Simulation summary

cubic AuSnBi(110) slab (#216), film thickness 12.1 Å / vdW-DF-cx (remark: doubtful) / density of electronic states g(E) within roughly 0.2 eV on either side of the Fermi level: 0.437 states/eV per atom
tetragonal BaSrZn$_2$ (#123) / r2SCAN meta-GGA / unit-cell edge length a: 3.964 Å / c: 8.010 Å
NbSe2IBr (P-1) / HSE12s / average electron effective mass: 1.23 m_e
tetragonal Sr$_2$ZnSi$_2$O$_7$ (#113), antimony substituting for zinc, 1/4 substitution / DFT-LDA / net spin magnetization integrated over the cell: 1 Bohr magnetons / largest atomic spin magnetic moment: 0.588 Bohr magnetons
Mn3Ge (Pm-3m), Pt substituting for Ge, 1 in 8 / DFT (PBEsol) / unit-cell edge length a: 3.590 Å / average distance from the impurity site to the 12 nearest atoms: 2.541 Å / relative change in volume per atom: -0.190 %
cubic LiCaCoH$_6$(110) slab (#216), film thickness 7.1 Å / vdW-DF-C09 / electron affinity: 2.90 eV
tetragonal MgSc$_2$Co(110) slab (#123), film thickness 6.6 Å / DFT (PBEsol) / largest atomic spin magnetic moment: 0.000 Bohr magnetons
alpha-CTa$_2$, neutral missing tantalum atom, 27-atom simulation cell / DFT (PBEsol) / density of electronic states g(E) within roughly 0.4 eV on either side of the Fermi level: 0.420 states/eV per atom
rhombohedral CdHg$_3$S$_2$Te$_2$ (#160), neutral antisite mercury on the cadmium sublattice, 32-atom simulation cell / r2SCAN meta-GGA / mean outward displacement of first-shell atoms from the defect site: 0.005 Å / maximum host-atom displacement Δr$_{max}$: 0.025 Å
tetragonal ZrCuSi$_2$ (#129) / MACE-MPA-0 (machine-learned potential) / cell volume per atom: 15.5 A^3/atom
Pt$_7$Ni$_2$, slab cut parallel to the (11$\bar{2}$0) plane, approx. thickness: 7 Å, orientation: {211} (parent cubic basis), substitution: Pd for outermost Pt / DFT-LDA / density of electronic states g(E) within roughly 0.2 eV on either side of the Fermi level: 1.916 states/eV per atom / spin polarisation near the Fermi level: -32.10 % / largest atomic spin magnetic moment: 0.835 Bohr magnetons
tetragonal Nb$_4$RhPt$_3$(110) slab (#123), film thickness 9.9 Å / r2SCAN meta-GGA / surface energy γ: 2.55 J/m^2
trigonal Pb$_3$Se$_2$Te(11$\bar{2}$0) slab (#164), film thickness 8.8 Å / optB88-vdW / electron affinity: 3.79 eV
anticotunnite Li$_2$O(010) slab, film thickness 9.3 Å / HSE12s / computed E$_g$: 3.88 eV [experiment: bulk Li2O (Fm-3m): optical gap = 6.6 eV (optical absorption)]
Ir7Rh3 (C2/m), (110) surface, 11.0 Å film / DFT (PBEsol) / surface energy γ: 3.30 J/m^2
tetragonal TaNbSn (#107) / PET-MAD-S 1.6 (machine-learned potential) / cell volume per atom: 19.2 A^3/atom
TaNb3Co6Cu2 (Cm), neutral O interstitial, 36-atom cell / r2SCAN meta-GGA / maximum host-atom displacement Δr$_{max}$: 0.358 Å
cubic NbIr$_3$ (#221), ruthenium substituting for niobium, 1/8 substitution / r2SCAN meta-GGA / density of electronic states g(E) within roughly 0.4 eV on either side of the Fermi level: 0.537 states/eV per atom
rhombohedral Ti$_6$WO$_{12}$(10$\bar{1}$1) slab (#148), film thickness 11.3 Å / DFT (PBEsol) / magnetization M: 0.09 μB/atom
clinohedrite (CaH$_2$ZnSiO$_5$), nitrogen substituting for oxygen (site 5 of 5), 1/20 substitution / PBE0 (remark: doubtful) / computed largest spacing between adjacent energy levels near the Fermi level: 3.446 eV
Li2TaO3 (C2/m), (010) surface, 8.8 Å film / DFT (PBEsol) / ionization energy: 3.90 eV
MgSc2O (R3m) / HSE06 hybrid DFT / density of electronic states g(E) within roughly 0.2 eV on either side of the Fermi level: 0.593 states/eV per atom / mean carrier speed at the Fermi energy: 3.618 10⁵ m/s
stannite Ag$_2$ZnSnTe$_4$, cadmium substituting for zinc, 1/4 substitution / HSE06 hybrid DFT (remark: doubtful: it includes the strain energy of another functional's geometry) / energy of substitution: -0.01 eV
Rb5H3Cl2 (C2/m) / HSE06 hybrid DFT / formation enthalpy: -0.92 eV/atom